rhombohedral Ti2N(11-20) surface in No. 166 (6.0 Å thin film) was studied in PBE, where its calculated band gap equals 0.0 eV. A nanosheet of VSnSe2S2 was studied in PBE, where its calculated band gap equals 0.0 eV. cubic CdTe was studied in mBJ, where its calculated band gap equals 1.7 eV. In the lab, it shows a band gap of 1.5 eV (sphalerite, at Γ). Within PBE, rhombohedral InGaAsSb(11-20) surface in No. 160 (6.5 Å thin film) is found to have a calculated band gap of 0.2 eV. Within PBE, orthorhombic ordered Mg0.5Zn0.5 in No. 59 is found to have a calculated band gap of 0.0 eV. When Mg0.5Zn0.5 (oP4 (AuCd type), Pmma) is measured, the band gap is 0 eV (a metal, no gap). A nanosheet of Sb2Se3 was studied in SCAN, where its calculated band gap equals 0.9 eV. Within PBE, rhombohedral CaZrNP(11-20) surface in No. 160 (5.3 Å thin film) is found to have a calculated band gap of 1.2 eV. cubic SrSi2(001) surface in No. 212 (8.2 Å thin film) was studied in PBEsol, where its calculated band gap equals 0.0 eV. In the lab, bulk SrSi2 (P4132) shows a band gap of 0.04 eV (infrared optical conductivity). Within PBE, beta-Co(110) surface (7.3 Å thin film) (remark: doubtful) is found to have a calculated band gap of 0.0 eV. In experiments on bulk Co (A1, Fm-3m), the band gap is 0 eV (metallic, no gap). Within PBEsol, tetragonal MnFeCo2(110) surface in No. 99 (5.1 Å thin film) is found to have a calculated band gap of 0.0 eV. orthorhombic ZrNb2(010) surface in No. 69 (4.9 Å thin film) was studied in PW91, where its calculated band gap equals 0.0 eV. Within r2SCAN, rock-salt CsCl(001) surface (14.2 Å thin film) is found to have a calculated band gap of 5.4 eV. Measurements on bulk CsCl (Pm-3m) find a band gap of 8.3 eV. Within PBEsol, the (010) surface of PtNiGeSi in P21/m (5.4 Å film) is found to have a calculated band gap of 0.0 eV. A (11-20)-cut slab of MgSe (~8 Å thick, outermost Se replaced by S) was studied in r2SCAN, where its calculated band gap equals 3.7 eV. Within HSE06, YTaO4 in I-4m2 is found to have a calculated band gap of 3.9 eV. Experiment gives YTaO4 (phase not stated) an optical gap of 5.0 eV (luminescence excitation spectrum). Within PBE0@PBE, trigonal Mg3SSeTe(11-20) surface in No. 156 (8.6 Å thin film) is found to have a calculated band gap of 3.8 eV.